Simulation summary

SrCa3Ge4 (space group Cm), -1% uniaxial strain along [100] / PET-OMAD-S (machine-learned potential) / cell volume per atom: 24.9 Å³ per atom
SnPd2Li (space group Fm-3m) / BEEF-vdW / cell volume per atom: 16.3 Å³ per atom; vs experiment: volume = 15.36 Å³/atom (diffraction)